rock-salt TaC: theory against experiment

### Density
| source | value | notes |
|---|---|---|
| GGA-PBEsol | 14.64 g/cm³ | calculated |
| DFT-LDA | 14.91 g/cm³ | calculated |
| GGA-PBE | 14.28 g/cm³ | calculated |
| r2SCAN meta-GGA | 14.43 g/cm³ | calculated |
| r2SCAN+rVV10 | 14.5 g/cm³ | calculated |
| measured | 14.5 g/cm³ | NaCl type, X-ray density |
| measured | 14.48 g/cm³ | theoretical (fully dense) |
| measured | 14.4 g/cm³ | face-centred cubic, theoretical density |

### Shear modulus
| source | value | notes |
|---|---|---|
| DFT-LDA | 239.8 GPa | calculated |
| GGA-PBEsol | 230.8 GPa | calculated |
| PBE0 | 248 GPa | calculated |
| OFR2 | 222 GPa | calculated |
| optB86b-vdW | 222.9 GPa | calculated |
| revTPSS | 230 GPa | calculated |
| HSE06 hybrid DFT | 246.8 GPa | calculated |
| r2SCAN meta-GGA | 232 GPa | calculated |
| PBE+D3 | 232 GPa | calculated |
| revPBE+D3 | 239 GPa | calculated |
| RPBE | 213 GPa | calculated |
| CHGNet 0.3.0 (machine-learned potential) | 55.42 GPa | calculated |
| PET-OMAD-S (machine-learned potential) | 156.3 GPa | calculated |
| GGA-PBE | 220.5 GPa | calculated |
| measured | 216 GPa | room-temperature experiment of Brown et al. 1966 |

### C11
| source | value | notes |
|---|---|---|
| AM05 | 791.5 GPa | calculated |
| vdW-DF-cx | 776 GPa | calculated |
| r2SCAN meta-GGA | 745.5 GPa | calculated |
| rev-vdW-DF2 | 753 GPa | calculated |
| PBE+D3 | 780 GPa | calculated |
| GGA-PBEsol | 777.2 GPa | calculated |
| DFT-LDA | 813 GPa | calculated |
| r2SCAN+D4 | 764 GPa | calculated |
| PBE0 | 818 GPa | calculated |
| revTPSS | 783 GPa | calculated |
| HSE06 hybrid DFT | 796.1 GPa | calculated |
| GGA-PBE | 727.5 GPa | calculated |
| revPBE+D3 | 805 GPa | calculated |
| optB88-vdW | 724 GPa | calculated |
| measured | 550 GPa | B1, single crystal, neutron data |
| measured | 595 GPa | B1, single crystal, ultrasonics |